{"compound": "SrCu2O2", "space_group": "I41/amd", "method": "r2SCAN", "cell volume per atom [Å3/atom]": 14.6}
{"compound": "LiLaTiO4", "space_group": "P4/nmm", "method": "HSE06", "cell volume per atom [Å3/atom]": 12.2, "experimental value": "volume 12.28 Å³/atom (diffraction)"}
{"compound": "P2-type NaCoO2", "method": "r²SCANh", "cell volume per atom [Å3/atom]": 9.2}
{"compound": "Tm2Mo3Si4", "space_group": "P21/c", "method": "r2SCAN", "cell volume per atom [Å3/atom]": 16.4}
{"compound": "LiGe2Te3", "space_group": "Pnma", "method": "r²SCAN+rVV10", "cell volume per atom [Å3/atom]": 26.7}
{"compound": "Zr5Ge2Sb2", "space_group": "P21/c", "system": "spin polarization neglected", "method": "r²SCAN+rVV10", "cell volume per atom [Å3/atom]": 21.1}
{"compound": "Sc2GeSe", "space_group": "I41/amd", "method": "r2SCAN", "cell volume per atom [Å3/atom]": 20.8}
{"compound": "Rb3Ga2As2", "space_group": "R-3m", "method": "vdW-DF-cx", "cell volume per atom [Å3/atom]": 37.9}
{"compound": "ScZrCoSi2", "space_group": "C2/m", "method": "r2SCAN", "cell volume per atom [Å3/atom]": 15.9}
{"compound": "ordered BeGeAs1.5P0.5", "space_group": "C2", "method": "r²SCAN+rVV10", "cell volume per atom [Å3/atom]": 19.0}
{"compound": "rock-salt HfB", "space_group": "Fm-3m", "method": "r2SCAN", "cell volume per atom [Å3/atom]": 14.1}
{"compound": "RbCO", "space_group": "I4/mmm", "method": "r2SCAN", "cell volume per atom [Å3/atom]": 18.7}
{"compound": "ThP2S6", "space_group": "P42/m", "method": "r²SCAN+rVV10", "cell volume per atom [Å3/atom]": 26.2}
{"compound": "KSnAs", "space_group": "P63mc", "method": "HSE06+D3", "cell volume per atom [Å3/atom]": 29.6, "experimental value": "volume 31.21 Å³/atom (diffraction)"}
{"compound": "TiSn2O4", "space_group": "Pbam", "system": "spin polarization neglected", "method": "r²SCAN+rVV10", "cell volume per atom [Å3/atom]": 15.1}
{"compound": "RuP3", "space_group": "P-1", "method": "HSE06", "cell volume per atom [Å3/atom]": 15.0}
{"compound": "MnNb3S6", "space_group": "P6322", "method": "r2SCAN", "cell volume per atom [Å3/atom]": 18.4}
{"compound": "AsTeS2", "space_group": "P1", "method": "r²SCAN+D4", "cell volume per atom [Å3/atom]": 30.1}
{"compound": "Li2BiNi3O8", "space_group": "R-3", "method": "r²SCAN+U", "cell volume per atom [Å3/atom]": 10.7}
{"compound": "CaZn2", "space_group": "Imma", "method": "r2SCAN", "cell volume per atom [Å3/atom]": 20.6}
{"compound": "CuS2Br6", "space_group": "P-1", "method": "rev-vdW-DF2", "cell volume per atom [Å3/atom]": 27.1}
{"compound": "Sc2N", "space_group": "R-3m", "method": "r2SCAN", "cell volume per atom [Å3/atom]": 16.0}
{"compound": "MgZn2S3", "space_group": "Cmc21", "method": "B3LYP", "cell volume per atom [Å3/atom]": 21.6}
{"compound": "Bi4CdTe7", "space_group": "P-3m1", "method": "HSE06+D3", "cell volume per atom [Å3/atom]": 31.4}
{"compound": "SnGeS3", "space_group": "P21/c", "method": "r²SCAN+rVV10", "cell volume per atom [Å3/atom]": 24.5, "experimental value": "volume 24.47 Å³/atom (diffraction)"}
{"compound": "ZrPd8In7", "space_group": "Pm-3m", "method": "r2SCAN", "cell volume per atom [Å3/atom]": 17.6}
{"compound": "Ga2TeS2", "space_group": "Cc", "method": "r²SCAN+rVV10", "cell volume per atom [Å3/atom]": 24.2}
{"compound": "Sc2Rh3Au3", "space_group": "P4mm", "method": "r2SCAN", "cell volume per atom [Å3/atom]": 16.2}
{"compound": "BaBiBS4", "space_group": "P-1", "method": "r2SCAN", "cell volume per atom [Å3/atom]": 25.5, "experimental value": "BaBiBS4 (C2/m): volume 24.76 Å³/atom (293 K, diffraction)"}
{"compound": "ordered Sr0.25Ca0.75SnO3", "space_group": "Pm", "method": "r²SCAN+rVV10", "cell volume per atom [Å3/atom]": 12.5}
{"compound": "Cs2WO4", "space_group": "Pnma", "method": "r²SCAN+rVV10", "cell volume per atom [Å3/atom]": 22.6}
{"compound": "LaIn5", "space_group": "P4/mmm", "method": "r2SCAN", "cell volume per atom [Å3/atom]": 26.9}